When corundum-type Mg₄Ta₂O₉ is calculated with RPBE, the average volume per atom is 11.4 A^3/atom. As measured, it has a volume of 10.82 Å³/atom (diffraction). When PbHfO3 in Pbam is calculated with revPBE+D3, the ε∞ is 6.07. When Hg₂SO₄ in P2/c, monoclinic is calculated with rVV10, the E_form is -0.96 eV per atom. Measurements on Hg2SO4 (P2/c) find a formation enthalpy of -741.99 kJ/mol (298 K). When La₂O₂Te in I4/mmm, tetragonal (r2SCAN-optimized structure) is calculated with r²SCAN0, the calculated bandgap is 3.72 eV. When HgCr2Se4 in Fd-3m is calculated with r2SCAN, the Debye temperature (ΘD) is 240 K. As measured, it has a Debye temperature of 540 K (spinel, high temperature range). We ran optB86b-vdW on rock-salt KBr in Fm3̄m, cubic and found that its shear modulus (isotropic average) is 8.69 GPa, its orientation-averaged Young's modulus is 22.2 GPa, its effective isotropic Poisson ratio is 0.275, its C11 is 41.8 GPa, its C12 is 3.7 GPa and its C13 is 3.7 GPa. Experiment gives KBr (Fm-3m) a shear modulus of 7.86 GPa (NaCl structure, polycrystal, 298 K, Voigt-Reuss-Hill average of single-crystal constants, from single-crystal elastic constants), a Young's modulus of 27 GPa, a Poisson's ratio of 0.282 (isotropic average of measured elastic constants), a C11 of 34.68 GPa (cubic, single crystal, 298 K) and a C12 of 5.8 GPa (adiabatic). When MgCu₂ Laves phase is calculated with r²SCAN, Reuss's bound at 300 K, the B0 is 97 GPa. Measurements on it find a bulk modulus of 87.99 GPa (298 K, adiabatic). We ran r²SCAN+U on inverse spinel CoFe₂O₄ in Imma, orthorhombic and found that its spin moment at the Co site is 2.56 μB and its spin moment at the Fe site is 3.96 μB. We ran revTPSS on AlOCl in Pmmn, orthorhombic (remark: it relaxed far from the starting structure) and found that its lattice parameter a is 3.154 Å, its b-axis lattice constant is 3.646 Å and its lattice parameter c is 9.490 Å. When AlOCl (Pmmn) is measured, a = 3.61, b = 3.62, c = 7.67 Å (diffraction, on the paper's own axes). When RhSi in P2₁/c, monoclinic is calculated with HSE06, the E_form is -1.03 eV per atom. As measured, RhSi (P213) has a formation enthalpy of -122.17 kJ/mol. When rutile TiO2 in P42/mnm is calculated with rVV10, the C33 is 466 GPa, the C44 is 115 GPa and the C66 is 215 GPa. When it is measured, the C33 is 480 GPa (rutile, 298 K), the C44 is 123.8 GPa (single crystal, 300 K) and the C66 is 194 GPa (rutile, single crystal, 293 K). We ran r²SCAN+D4 on perovskite YTiO₃ in Pnma, orthorhombic and found that its C33 is 300 GPa, its C44 is 76.6 GPa and its C66 is 102 GPa. We ran r²SCAN0 on BaHgSe₂ in Pmc2₁, orthorhombic and found that its calculated bandgap is 2.43 eV. In experiments on it, the band gap is 1.56 eV (optical diffuse reflectance spectroscopy). When TbB2 in P6/mmm is calculated with PBEsol, the lattice parameter a is 3.275 Å and the lattice parameter c is 3.866 Å. In experiments on it, a = 3.28, c = 3.86 Å (hexagonal). We ran PBE0 on vacancy-ordered double perovskite Cs₂TeI₆ and found that its calculated bandgap is 2.65 eV. Experimentally, it has an optical gap of 1.59 eV (approximate, UV-visible diffuse reflectance). When Eu₉MgB₂₀O₄₁S₂ in P6₃/m, hexagonal is calculated with r²SCAN+D4, the average volume per atom is 10.1 A^3/atom. We ran HSE06 on NdVO4 in I41/amd (remark: 4f levels left out) and found that its calculated bandgap is 4.61 eV. In the lab, it shows an optical gap of 3.72 eV (zircon, single crystal, 298 K, direct, from Urbach-edge fit, optical absorption). When post-perovskite CaIrO₃ is calculated with PBEsol, the C33 is 357 GPa, the C44 is 63.3 GPa and the C66 is 70.5 GPa. When Na3AlF6 in P21/c is calculated with revPBE, the calculated bandgap is 6.67 eV. We ran r²SCANh on γ-CsPbI₃ in Pnma, orthorhombic and found that its E_form is -1.22 eV per atom. When it is measured, the formation enthalpy is -538.9 kJ/mol (solution calorimetry in DMSO). We ran BLYP on NbCo3 in P63mc and found that its lattice parameter a is 4.768 Å and its lattice parameter c is 15.699 Å. When double perovskite Ba₂ZnWO₆ is calculated with PBEsol, the static relative permittivity is 33.1. As measured, it has a static permittivity of 28.1 (ceramic, at 8 GHz, sintered at 1340 C). We ran revPBE on Pb₂O₃ in P2₁/c, monoclinic and found that its calculated bandgap is 1.02 eV. When face-centered cubic Pd is calculated with OFR2, the C33 is 231 GPa, the C44 is 76.2 GPa and the C66 is 76.2 GPa. Experimentally, it has a C44 of 71.7 GPa (single crystal). When orthorhombic perovskite NdScO₃ is calculated with revPBE+D3, the average volume per atom is 13.0 A^3/atom. In experiments on it, the volume is 12.91 Å³/atom (diffraction). We ran G0W0@HSE06 on KY(TeO₃)₂ in Pnma, orthorhombic (r2SCAN-optimized structure) and found that its calculated bandgap is 5.63 eV. We ran LDA on 1T-PtS₂ in P3̄m1, trigonal and found that its lattice parameter a is 3.563 Å and its lattice parameter c is 4.523 Å. When PtS2 (P-3m1) is measured, a = 3.55, c = 5.03 Å (CdI2 type (C6)). We ran HSE06 on CaC₂ in I4/mmm, tetragonal and found that its calculated min. direct gap is 3.78 eV. When LaSbS₂Br₂ in P2₁/c, monoclinic is calculated with PBEsol, the lattice parameter a is 8.714 Å, the b-axis lattice constant is 9.168 Å, the lattice parameter c is 16.954 Å and the crystallographic angle β is 104.41 degrees. When BiCu₃S₃ in P2₁2₁2₁, orthorhombic is calculated with vdW-DF3-opt2, the calculated bandgap is 0.62 eV. Measurements on it find an optical gap of 1.4 eV (direct forbidden Tauc fit, optical absorption). When MgNb₂O₆ in Pbcn, orthorhombic is calculated with PBE, the average volume per atom is 11.7 A^3/atom. Experimentally, MgNb2O6 (Pbcn) has a volume of 11.31 Å³/atom (diffraction). When Ca₂CuO₃ in Immm, orthorhombic is calculated with PBE+D3, the spin moment at the Cu site is 0.26 μB. When it is measured, the ordered moment is 0.09 μB (quasi one-dimensional corner-sharing Cu-O chain structure, single crystal, for Cu, zero-field muon spin relaxation).